Calculated properties

[HSE06] Ca5Al2Sb6 (Pbam): calculated lowest direct bandgap = 0.63 eV, calculated fundamental gap including spin–orbit effects = 0.56 eV [experimental value: optical gap = 0.65 eV (Ca5Ga2As6 type, optical absorption)]
[r2SCAN] Cu2Al2Se3S (C2): phononic thermal conductivity κph parallel to the crystallographic a axis at 300 K from the BTE at the r2SCAN level = 5.54 W/m-K, component of the lattice thermal conductivity tensor along b at 300 K (DFT-r2SCAN, BTE) = 5.54 W/m-K, phonon thermal conductivity along the c axis at 300 K from r2SCAN Boltzmann transport calculations = 5.17 W/m-K, MFP below which phonons contribute 50% of κ_lat at 300 K (r²SCAN, BTE) = 134.0 nm, lattice contribution to the thermal conductivity at 300 K (directional average, single isotope per element, r2SCAN + BTE) = 5.58 W/m-K, four-phonon scattering fraction for heat-carrying modes at 300 K from the Boltzmann transport equation with r2SCAN = 13.9 %
[r2SCAN] BaPd2Sn (Pmmn): calculated energy band gap = 0.0 eV
[Meep, on PBEsol] Nd2Rh3Al9 (Cmcm), gap: HSE06, wavelength: 365, period: 100, width: 30, height: 150: WGP ER (λ = 365 nm) = 35.6 dB, WGP transmission T (λ = 365 nm) = 65 %
[r²SCAN+rVV10] Ag3AuTe2 (I4_132): bulk modulus K = 53 GPa [experimental value: bulk modulus = 52 GPa (cubic petzite, powder, high-pressure XRD)]
[r2SCAN] Ti3ON (R3c): electrical resistivity of a square nanowire 8 nm wide at 300 K (r2SCAN) = 78.1 micro-ohm cm
[HSE06, on the structure from r²SCANh] chalcopyrite cadmium silicon diarsenide (I-42d): ion-clamped dielectric constant from the HSE06 hybrid functional = 10.58 [experimental value: electronic permittivity = 11.6 (in the basal plane)]
[r2SCAN] Cu2CdSiTeS3 (Pmn2_1): net magnetization = 0.0 Bohr magnetons per atom
[DD-r²SCANH with spin-orbit coupling] pyrite-type CdS2: calculated energy band gap = 2.5 eV
[r²SCAN+U+rVV10] ScTe2 (Pnma): calculated energy band gap = 0.5 eV
[Meep, on r²SCAN with the gap of HSE06] Li2MgSi (P-43m): WGP ER (λ = 193 nm) = 5.8 dB, WGP transmission T (λ = 193 nm) = 27 %
[r²SCAN+rVV10] ScInSe2 (R-3m): calculated energy band gap = 0.3 eV
[r²SCAN+rVV10] Er6Ga2Al (Immm): E_f = -0.5 eV per atom
[r²SCAN with independent particles and HSE06's gap] LuZn3P3 (P6_3/mmc), gap: HSE06, wavelength: 589, thickness: 500: difference in optical absorption threshold between polarizations = 0.17 eV, α(589 nm) = 0.00 per μm, theoretical maximum solar cell efficiency for a film 500 nm thick = 5.6 %, ion-clamped dielectric constant within the independent-particle approximation (IPA) = 10.74
[r2SCAN] MgGeAs2 (I-42d): high-frequency relative permittivity = 9.93
[r²SCAN+DMFT at 600 K with no U on the anions and a fixed double counting, paramagnetic, from the conductivity under 0.5 eV] NdFe4Sb12 (Im-3): DMFT plasma frequency from the optical conductivity below 0.5 eV = 1.82 eV